PET-MAD-S 1.6 (machine-learned potential) predicts that In3AlPSb3 (space group P3m1) has a bulk modulus of 49 GPa.
BEEF-vdW predicts that tetragonal As1 Mg2 Na2 Sb1 (space group P4mm) (1 + 1 superlattice) has a hole effective mass mh* harmonically averaged over directions of 0.454 m_0 and a Γ-point frequency of the computational cell's topmost phonon branch of 284.1 cm⁻¹.
r2SCAN+rVV10 predicts that SrNiSi2 (space group C2/m) has a volume per atom of 18.7 A^3/atom.
PBEsol gives YMoN3 (space group P21/m) a bulk modulus of 133 GPa.
MACE-MPA-0 (machine-learned potential) gives rhombohedral Na2 O6 Sn1 Te1 (space group R-3) an E_f of -1.60 eV atom⁻¹.
HSE06 gives cubic BaNbO3 a volume per atom of 13.6 A^3/atom. In the lab, it shows a volume of 13.18 Å³/atom (diffraction).
r2SCAN predicts that rhombohedral Al4 As1 P3 (space group R3m) (at 8 GPa) has a volume per atom of 19.5 A^3/atom.
PBEsol predicts that Nb2Co (space group I4/mcm) (-1.5% biaxial strain in the (110) plane) has a theoretical VBM–CBM gap of 0.00 eV.
OFR2 gives hexagonal In1 Pd6 Sb1 (space group P-6m2) a theoretical VBM–CBM gap of 0.00 eV.
PBEsol+DMFT gives tetragonal In1 Rh2 Ti1 (space group P4/mmm) a largest long-lived d-shell local moment in the paramagnetic state of 0.106 Bohr magnetons, a maximum short-time (τ = 0) d-shell moment of 1.524 Bohr magnetons and a quasiparticle mass enhancement 1/Z of 1.143.
HSE06 gives TiV4Mo3 (space group P4/mmm) a theoretical VBM–CBM gap of 0.00 eV.
PBEsol predicts that pyrochlore Lu2Ti2O7 (space group Fd-3m) (-0.5% biaxial strain in the (001) plane) has an ε∞ (isotropic average) of 6.092, a mean long-wavelength refractive index of 2.468 and an optical birefringence (extraordinary minus ordinary) of 0.008.
PET-OMAD-S (machine-learned potential) predicts that KRhSe2 (space group R3m) (+1.5% biaxial strain in the (0001) plane) has a volume per atom of 22.7 A^3/atom.
LDA+U gives MgCdZnO3 (space group P3m1) (+1.5% uniaxial strain along [1-100], other dimensions held) a theoretical VBM–CBM gap of 0.58 eV.
HSE06+D3(BJ) gives 3R-MoSe2 (+2.4% biaxial strain in the (0001) plane, other dimensions held) a theoretical minimum vertical band gap of 1.643 eV. Experiment gives unstrained MoSe2 (P63/mmc) a smallest direct gap of 1.55 eV (single crystal, 300 K, A exciton transition energy, exciton binding not added, piezoreflectance).
mTASK gives hexagonal Ag1 Au1 Na6 O2 (space group P-6m2) (remark: doubtful) a hole effective mass mh* harmonically averaged over directions of 2.412 m_0.